Simulation summary

Task: estimate the PBEsol result for Sr2RuNbO6 (I4/m).
Answer: formation energy -2.74 eV/atom

Q: What does vdW-DF-C09 give for As2RuFeO6 (R3m) (remark: doubtful: it includes the strain energy of another functional's geometry)?
A: The formation energy is -1.15 eV/atom.

Experiment gives MgNb2O6 (Pbcn) a formation enthalpy of -2576 kJ/mol (powder, DSC heat of reaction of MgO with Nb2O5).
Q: What does PBEsol give for MgNb2O6 (P21/c)?
A: The formation energy is -2.82 eV/atom.

Task: estimate the PBE result for HfZr3O8 (C2/m).
Answer: formation energy -3.39 eV/atom

Q: What does PBEsol give for WNb2CN2 (P-6m2)?
A: The formation energy is -0.78 eV/atom.

Task: estimate the PBEsol result for In2AlSb3 (P-3m1).
Answer: formation energy 0.01 eV/atom

Q: What does r2SCAN+D3(BJ) give for W3NbS4Te4 (Pm)?
A: The formation energy is -0.55 eV/atom.

Task: estimate the PBEsol result for ordered ReW0.5Mo0.5O6 (P4mm).
Answer: formation energy -1.88 eV/atom

Task: estimate the WC result for ordered NiGe0.5Si0.5 (Pmm2) (remark: doubtful: it includes the strain energy of another functional's geometry).
Answer: formation energy -0.28 eV/atom

Task: estimate the r2SCAN+SOC result for Ta3Te4 (C2/m) (remark: doubtful: it includes the strain energy of another functional's geometry).
Answer: formation energy -0.25 eV/atom

Experimentally, CrN (Fm-3m) has a formation enthalpy of -123.1 kJ/mol (298 K).
Task: estimate the SevenNet-l3i5 (machine-learned potential) result for CrN (I4/mmm) (remark: doubtful: it includes the strain energy of another functional's geometry).
Answer: formation energy -0.27 eV/atom

Task: estimate the PBEsol result for AuNaTe4 (P2/c).
Answer: formation energy -0.23 eV/atom

Q: What does PBE give for AgAlTe2 (Pm) (remark: doubtful: it includes the strain energy of another functional's geometry)?
A: The formation energy is 0.00 eV/atom.

Q: What does PBEsol give for HfSi4C3Ge2 (P3m1)?
A: The formation energy is -0.03 eV/atom.

Task: estimate the SevenNet-0 (machine-learned potential) result for W3HfS4Se4 (P-6m2) (remark: doubtful: it includes the strain energy of another functional's geometry).
Answer: formation energy -0.84 eV/atom

Task: estimate the PBE result for WIn2B2 (Imm2) (remark: doubtful: it includes the strain energy of another functional's geometry).
Answer: formation energy 0.55 eV/atom

Q: What does LDA give for GaBP2 (P-6m2)?
A: The formation energy is 0.50 eV/atom.

Q: What does LDA give for Zr2AgCuSi4 (P-4m2)?
A: The formation energy is -0.50 eV/atom.

Q: What does TPSS give for ordered YGa0.5Al0.5N2 (Imma) (Imma order with 62% unlike pairs) (remark: doubtful: it includes the strain energy of another functional's geometry)?
A: The formation energy is -1.03 eV/atom.

Q: What does vdW-DF-cx give for NaCoO2 (Pmmn) (remark: doubtful: it includes the strain energy of another functional's geometry)?
A: The formation energy is -1.36 eV/atom.

Task: estimate the PBEsol result for KLaHfRuO6 (F-43m).
Answer: formation energy -2.56 eV/atom

Q: What does BLYP give for ordered PbS0.5Se0.25Te0.25 (P3m1) (remark: doubtful: it includes the strain energy of another functional's geometry)?
A: The formation energy is -0.46 eV/atom.

Task: estimate the SevenNet-0 (machine-learned potential) result for Zr3GeO8 (R-3m).
Answer: formation energy -2.73 eV/atom

Q: What does revPBE give for BiInO3 (R-3)?
A: The formation energy is -1.28 eV/atom.

Q: What does LAK give for yavapaiite-type BaGeP2O8 (C2/m) (remark: doubtful: it includes the strain energy of another functional's geometry)?
A: The formation energy is -2.64 eV/atom.

Q: What does PBE give for AuFeP (P-62m)?
A: The formation energy is 0.28 eV/atom.

Q: What does optB88-vdW give for ZrNb2IrSi4 (Pm)?
A: The formation energy is -0.42 eV/atom.

Task: estimate the PET-MAD-S 1.6 (machine-learned potential) result for ordered PbSnSeTe0.5S0.5 (P4/mmm).
Answer: formation energy -0.48 eV/atom

Task: estimate the PET-OMAD-S (machine-learned potential) result for TiWN (Cm).
Answer: formation energy -1.01 eV/atom

Q: What does PBE give for NiV2 (Fm-3m)?
A: The formation energy is 0.46 eV/atom.

In the lab, SrZrO3 (Pnma) shows a formation enthalpy of -1767.3 kJ/mol (298 K).
Task: estimate the WC result for SrZrO3 (Cmcm) (remark: doubtful: it includes the strain energy of another functional's geometry).
Answer: formation energy -3.52 eV/atom

Task: estimate the PET-MAD-S 1.6 (machine-learned potential) result for WSiC2 (Pm).
Answer: formation energy 0.24 eV/atom